First-principles data

Calculations on a (11-20)-oriented surface of Al2GaN3 [P-3m1, trigonal] (8.7 Å slab) with PBEsol yield an electron affinity of 4.13 eV.
With HSE06, we obtain for Li2NaO6Rh3 [C2/m, monoclinic] a calculated band gap of 3.21 eV.
With PBE0@PBE, we obtain for a (100)-oriented surface of rutile-type O2Si (6.4 Å slab) an ionization energy of 10.49 eV. Experimentally, O2Si (amorphous) has an ionisation energy of 9.4 eV.
Calculations on a neutral In-on-Cd antisite in CdIn2Se4 [P-42m] (28-atom cell, from the pure elements) with r2SCAN yield a formation energy of 0.92 eV.
Calculations on CoTiO3 [R-3] with rigid-ion Morse (force field) yield a volume of 10.6 Å³ per atom. Experiment gives it a volume of 10.27 Å³/atom (diffraction).
Calculations on the point defect Bi_Si in C4Ge3Si [P-43m, cubic] (substitution level 1/4) with PBEsol (remark: doubtful: the moment doesn't fit the electron count, so bands are partly filled on this k-mesh) yield a net spin moment of the cell of 0.777 μB and a largest spin moment on one atom of 0.074 μB.
Calculations on a (11-20)-oriented surface of CNbTa [P3m1, trigonal] (4.7 Å slab) with PBE yield a density of states within about 0.2 eV of the Fermi level of 0.797 states/eV per atom.
Calculations on the point defect Ag_Pb (site 1 of 3) in GePb [P3m1, trigonal] (substitution level 1/12) with PBE (remark: doubtful: it includes the strain energy of another functional's geometry) yield a substitution energy of 0.43 eV.